{"compound": "WMoS4", "system": "In substituting for W in a sheet, site fraction 1/6", "method": "DFT-HSE06", "remark": "doubtful", "theoretical largest Eg near the Fermi energy [eV]": 0.991, "net spin magnetisation per cell [Bohr magnetons]": 1}
{"compound": "tetragonal BeZnO2", "space_group": "I-42d, #122", "system": "(110) surface, 6.1-Å-thick slab", "method": "DFT (LDA)", "remark": "doubtful: it includes the strain energy of another functional's geometry", "γ_surf [J/m2]": 1.76}
{"compound": "tetragonal ZnSe", "space_group": "P4/nmm, #129", "system": "2D form, 1-layer", "method": "HSE06@PBE", "E_vac − E_CBM [eV]": 3.18, "experiment": "ZnSe (F-43m): electron affinity 4.09 eV (approximate value)"}
{"compound": "Au", "system": "thin (311)-oriented layer, thickness ~12 Å, Co replacing the outermost Au atoms", "method": "DFT-PBE", "average nearest-neighbor distance ⟨dNN⟩ [Å]": 2.718, "height difference Δz between the highest and lowest atoms [Å]": 10.38, "first-neighbor distance from a substitutional site to the film's host atoms [Å]": 2.608}
{"compound": "trigonal HfTaNbC3", "space_group": "P3m1, #156", "system": "Ti substituting for Nb, site fraction 1/4", "method": "DFT-PBE", "DOS within ~0.4 eV of EF [states/eV per atom]": 0.281}
{"compound": "tetragonal K2NaCl3", "space_group": "I4/mmm, #139", "system": "(110) surface, 6.2-Å-thick slab", "method": "DFT (LDA)", "ionization energy [eV]": 6.52}
{"compound": "In3GaAl2N6", "space_group": "P3m1", "system": "Zn substituting for In (site 3 of 3), 1 in 9", "method": "PET-OMat-S (machine-learned potential)", "substitution energy [eV]": 0.22}
{"compound": "monoclinic NdLaBr4", "space_group": "C2/m, #12", "method": "PBE+D3(BJ)", "remark": "doubtful", "DOS within ~0.2 eV of EF [states/eV per atom]": 0.665, "DOS spin polarization near EF [%]": 70.89}
{"compound": "rhombohedral alite (Ca3SiO5)", "system": "S substituting for O (site 1 of 9), site fraction 1/15", "method": "DFT-r2SCAN", "theoretical largest Eg near the Fermi energy [eV]": 4.185, "theoretical occupied-unoccupied gap [eV]": 4.185}
{"compound": "ScAlO3", "space_group": "R3c", "system": "neutral Al vacancy, 40-atom cell, from the pure elements", "method": "MACE-MPA-0 (machine-learned potential)", "energy of formation [eV]": 11.54}
{"compound": "monoclinic HfGeSi4N8", "space_group": "Pm, #6", "method": "MACE-MPA-0+D3(BJ) (machine-learned potential)", "remark": "doubtful: the cell is unstable against strain in DFT", "bulk modulus K [GPa]": 199}
{"compound": "GaAlO3", "space_group": "R-3", "system": "(11-20) surface, 4.9 Å film", "method": "PBE0@PBE", "theoretical direct gap Eg,dir [eV]": 4.415, "experiment": "GaAlO3 (alloy, R-3c): band gap 6.45 eV (film, XPS energy-loss onset)"}
{"compound": "Sc2InN3", "space_group": "P21/m", "system": "neutral In vacancy, 24-atom cell", "method": "DFT-PBEsol", "mean radial displacement of the defect's first coordination shell (positive outward) [Å]": 0.092, "displacement d_max of the most displaced host atom [Å]": 0.110}
{"compound": "trigonal Pb3SSeTe", "space_group": "P3m1, #156", "system": "neutral interstitial Cu, 24-atom supercell, referenced to the pure elements", "method": "DFT-PBE", "remark": "doubtful: it includes the strain energy of another functional's geometry", "energy of formation [eV]": 1.14}
{"compound": "rhombohedral SnSi4C5", "space_group": "R3m, #160", "system": "neutral Si-site vacancy (site 2 of 4), supercell of 40 atoms", "method": "DFT-PBEsol", "mean radial displacement of the defect's first coordination shell (positive outward) [Å]": 0.248, "displacement d_max of the most displaced host atom [Å]": 0.290}
{"compound": "rhombohedral CdAl2SO3", "space_group": "R-3m, #166", "method": "PBE0@PBE", "theoretical band-gap energy [eV]": 3.60}
{"compound": "SnGeO4", "space_group": "P21/c", "system": "(010) surface, 9.4 Å film", "method": "HSE06@PBE", "theoretical direct gap Eg,dir [eV]": 3.051}
{"compound": "monoclinic WSeTe", "space_group": "Cm, #8", "system": "neutral interstitial Cu, 24-atom supercell, referenced to the pure elements", "method": "r²SCAN+rVV10", "remark": "doubtful: it includes the strain energy of another functional's geometry", "energy of formation [eV]": 1.60}
{"compound": "trigonal Ge3N4", "space_group": "P31c, #159", "system": "neutral N-site vacancy (site 4 of 4), supercell of 28 atoms", "method": "DFT-PBE", "remark": "doubtful: the moment doesn't fit the electron count, so bands are partly filled on this k-mesh", "net spin magnetisation per cell [Bohr magnetons]": 0.551, "maximum local spin moment [Bohr magnetons]": 0.065}
{"compound": "BaSrH3NO6", "space_group": "P-6", "method": "PW91", "heat of formation [eV per atom]": -1.68}
{"compound": "monoclinic Cd3ZnS3Se", "space_group": "Pm, #6", "method": "SCAN", "theoretical largest Eg near the Fermi energy [eV]": 1.621, "theoretical occupied-unoccupied gap [eV]": 1.621}
{"compound": "orthorhombic HfGeO4", "space_group": "Cmmm, #65", "system": "(100) surface, 12.9-Å-thick slab", "method": "DFT (LDA)", "ionization energy [eV]": 8.19}
{"compound": "monoclinic InGa3Se4", "space_group": "Cm, #8", "system": "2D form, 2-layer-thick film", "method": "PBE+D3", "remark": "doubtful", "ionization energy [eV]": 5.52}
{"compound": "Mg2Cd2SSeTe2", "space_group": "Pmm2", "method": "PET-MAD-S 1.6+D3(BJ) (machine-learned potential)", "average volume per atom [Å^3/atom]": 29.3}
{"compound": "GeSiCSn", "space_group": "P3m1", "method": "DFT-PBEsol", "DOS within ~0.4 eV of EF [states/eV per atom]": 0.088}
{"compound": "rhombohedral NaNCO", "space_group": "R3m, #160", "system": "(11-20) surface, 6.9-Å-thick slab", "method": "DFT-r2SCAN", "E_vac − E_CBM [eV]": 1.31}
{"compound": "PtS2", "system": "sheet", "method": "DFT-PBE", "E_vac − E_CBM [eV]": 4.56}
{"compound": "trigonal SbBN2", "space_group": "P3m1, #156", "system": "S substituting for N (site 4 of 4), site fraction 1/16", "method": "rev-vdW-DF2", "remark": "doubtful", "DOS within ~0.4 eV of EF [states/eV per atom]": 0.133}
{"compound": "orthorhombic InAlAs2", "space_group": "Ima2, #46", "system": "neutral Al-site vacancy (site 2 of 2), supercell of 32 atoms", "method": "PBE+D3(BJ)", "remark": "doubtful", "net spin magnetisation per cell [Bohr magnetons]": 0.399, "maximum local spin moment [Bohr magnetons]": 0.054}
{"compound": "monoclinic MoCrSi2", "space_group": "P21, #4", "system": "(001) surface, 4.7-Å-thick slab", "method": "DFT-PBEsol", "γ_surf [J/m2]": 2.44}
{"compound": "orthorhombic Cu2NiSn", "space_group": "Ama2, #40", "method": "DFT-PBE", "remark": "doubtful", "DOS within ~0.2 eV of EF [states/eV per atom]": 0.473}
{"compound": "orthorhombic PdSn", "method": "DFT-PBEsol", "average volume per atom [Å^3/atom]": 19.0, "experiment": "volume 18.74 Å³/atom (diffraction)"}